DFT results

crystal, symmetry, case, theory, result, lab value
Sc2ZrGaO, P4/mmm, -, SCAN+rVV10, mean atomic volume 17 Å³/atom, -
Ta2Se, P4/nmm, under biaxial strain of +2% in the (001) plane, HSE06+D3(BJ), calculated energy gap 0.0 eV, "unstrained Ta2Se (P4/nmm): band gap 0 eV (a metal, no gap)"
BaIrRhO6, P312, +0.5% uniaxial strain along [0001], rev-vdW-DF2, average DOS within approximately ±0.2 eV of the Fermi level 0.659 states/eV per atom, -
Ta2NbW5, Pmm2, -, r²SCAN, resistivity ρ at 300 K 44 μΩ cm, -